{"formula": "andalusite (Al2SiO5)", "case": "at 8 GPa", "xc": "rigid-ion Morse (force field)", "volume [Å³ per atom]": 10.0, "measured": "Al2SiO5 (Pnnm) at ambient pressure: volume 10.70 Å³/atom (298 K, diffraction)"}
{"formula": "V7Ru", "sg": "I4/mmm, no. 139", "xc": "r2SCAN", "volume [Å³ per atom]": 13.2}
{"formula": "MnInAsSe", "sg": "R3m, no. 160", "xc": "SevenNet-0 (machine-learned potential)", "remark": "not the ground state", "volume [Å³ per atom]": 27.9}
{"formula": "CaLaRh4Ge4", "sg": "P4/mmm, no. 123", "xc": "PBEsol", "volume [Å³ per atom]": 17.9}
{"formula": "La2Pt2SiGe3", "sg": "Amm2", "case": "+3% uniaxial strain along [001]", "xc": "PET-OMat-S (machine-learned potential)", "volume [Å³ per atom]": 21.2}
{"formula": "GePtO4", "sg": "I41md, no. 109", "xc": "MACE-MPA-0 (machine-learned potential)", "volume [Å³ per atom]": 10.6}
{"formula": "FeMnNi3", "sg": "Cmcm, no. 63", "case": "at 2.5 GPa", "xc": "MEAM (force field)", "remark": "doubtful: it relaxed to a cell whose proportions differ from the given one's by over 8%", "volume [Å³ per atom]": 11.3}
{"formula": "ordered Pb2ZnSe1.5Te1.5", "sg": "C2/m, no. 12", "case": "at 6 GPa", "xc": "r2SCAN", "volume [Å³ per atom]": 25.8}
{"formula": "GaAl2Te3", "sg": "C2/m", "xc": "r2SCAN+D3(BJ)", "volume [Å³ per atom]": 31.1}
{"formula": "BeZn4Se4Te", "sg": "R3m, no. 160", "xc": "MACE-MPA-0+D3(BJ) (machine-learned potential)", "volume [Å³ per atom]": 22.7}
{"formula": "Ba2CuFeO3S", "sg": "P4/nmm, no. 129", "case": "-3.6% biaxial strain in the (100) plane", "xc": "PBEsol", "volume [Å³ per atom]": 15.3}
{"formula": "YSbO4", "sg": "I41/amd", "xc": "MACE-MPA-0 (machine-learned potential)", "volume [Å³ per atom]": 15.2}
{"formula": "Cu2CdSnTe4", "sg": "I-42m", "case": "-1.5% uniaxial strain along [100]", "xc": "r2SCAN", "volume [Å³ per atom]": 30.1}
{"formula": "Sn4Ge2S3Te3", "sg": "P2/m, no. 10", "xc": "vdW-DF3-opt2", "volume [Å³ per atom]": 27.0}
{"formula": "AgBC4N4", "sg": "P-43m", "xc": "vdW-DF-cx", "volume [Å³ per atom]": 18.9}
{"formula": "K2N2Cl", "sg": "C2/m, no. 12", "case": "+0.75% uniaxial strain along [100]", "xc": "PBEsol", "volume [Å³ per atom]": 23.1}